Computed values

We ran r²SCAN+D3(BJ) on W3NbS4Te4 in #6 (-2.4% (010) biaxial strain) and found that its longest Nb–neighbour distance in the first coordination sphere is 2.412 angstrom and its strain along the (010) plane normal is 1.003 %.

When AgInBr2 in #164 (+3% (0001) biaxial strain) is calculated with r²SCAN, the computed direct gap Eg,dir is 1.950 eV.

We ran PBEsol on a sheet of MoSTe (remark: doubtful) and found that its conduction band minimum below the vacuum level is 3.37 eV.

We ran PBEsol on a 2D slab of ordered Hf0.75Ti0.25S2 (strained +2% along both in-plane axes) and found that its conduction band minimum below the vacuum level is 5.59 eV.

We ran TPSS on Ta2Nb2VMoN6 in #174 (remark: doubtful: it includes the strain energy of another functional's geometry) and found that its enthalpy of formation is -0.96 eV/atom.

We ran PBE on ordered AlP0.5Sb0.5 in #115 (uniaxial strain ε = +1.2% along [100]) (remark: without LO-TO splitting) and found that its ω_max(Γ) is 373 cm-1.

When SiH in P-3m1 (-3% biaxial strain in the (0001) plane) is calculated with HSE06@PBE, the computed bandgap is 2.63 eV.

When β-scandium is calculated with PBE, the cell volume per atom is 24.9 Å³ per atom. Experiment gives Sc (P63/mmc) a volume of 25.00 Å³/atom (diffraction).

We ran PBEsol on KScBr4 in #65 (strained +4.5% in shear between [001] and [100]) and found that its computed bandgap is 2.36 eV.

We ran PBE+D3(BJ) on Mo3VS7Se in #8 (2 GPa) and found that its a-axis lattice constant is 24.07 angstrom, its b lattice parameter is 3.145 angstrom, its lattice constant c is 5.448 angstrom, its ρ is 5.309 g cm⁻³, its avg. NN distance rNN is 2.375 angstrom and its minimum first-shell coordination distance d_min of Se is 2.457 angstrom.

When ordered In0.25Al0.75N in #156 (+1% (0001) biaxial strain) is calculated with PBEsol, the strain along the (0001) plane normal is -0.598 %.

When Pb7Si3 in #160 is calculated with PBEsol, the cell volume per atom is 33.2 Å³ per atom.

When Al2AsSb in R3m (+1.5% biaxial strain in the (0001) plane) is calculated with r²SCAN, the total energy per atom referenced to zero strain is 4.948 meV atom⁻¹ and the mean in-plane normal stress in the tension-positive convention is 2.004 GPa.

We ran PBE on TaMnCoAl in #216 (remark: without LO-TO splitting) and found that its ω_max(Γ) is 325 cm-1.

We ran PBEsol on CaF2 in Fm-3m and found that its lowest q = 0 optical phonon frequency ν_opt (minus sign if imaginary) is 252.9 cm-1.

When LaScO3 in P3m1 is calculated with PBE, the enthalpy of formation is -3.31 eV/atom.